First-principles data

Ir3Ge7-type molybdenum antimonide by r2SCAN0 -> magnetic moment per atom 0.20 Bohr magnetons per atom
MoPt2-type VPt2 in Immm by revPBE+D3 -> ΔE_f -0.56 eV per atom; vs lab value: formation enthalpy = -111.6 kJ/mol (direct synthesis calorimetry at 1473 K)
orthorhombic copper cadmium germanium sulfide by HSEsol -> atomic volume 19.4 Å^3/atom; vs lab value: volume = 19.85 Å³/atom (diffraction)
B1 potassium fluoride by revPBE+D3 -> transverse optical phonon frequency at the Γ point 174 cm^-1; vs lab value: zone-centre TO phonon = 191 cm⁻¹ (table mostly at 300 K)
A15 triniobium tin in Pm-3n by vdW-DF3-opt2 -> G_iso 33.6 GPa, aggregate Young's modulus 94.6 GPa, isotropic Poisson's ratio 0.409, C11 230 GPa, C12 144 GPa, C13 144 GPa; vs lab value: Young's modulus = 130 GPa (A15, polycrystal, 300 K, reacted layer, about 1-2 at.% Cu, slightly Sn-poor, vibrating reed), C11 = 253.8 GPa (single crystal, 300 K, 24.5 at.% Sn, ultrasonic), C12 = 112.4 GPa (single crystal, 300 K, 24.5 at.% Sn, ultrasonic)
marcasite-type iron diselenide by BLYP -> ΔE_f -0.24 eV per atom; vs lab value: formation enthalpy = -109 kJ/mol, or -0.376 eV per atom (give or take 0.052, at 298 K)
SbTeI in C2/m by r2SCAN -> atomic volume 37.8 Å^3/atom; vs lab value: volume = 34.63 Å³/atom (diffraction)
alpha-Na2B4O7 in P-1 by PBEsol -> calculated lowest direct bandgap 4.71 eV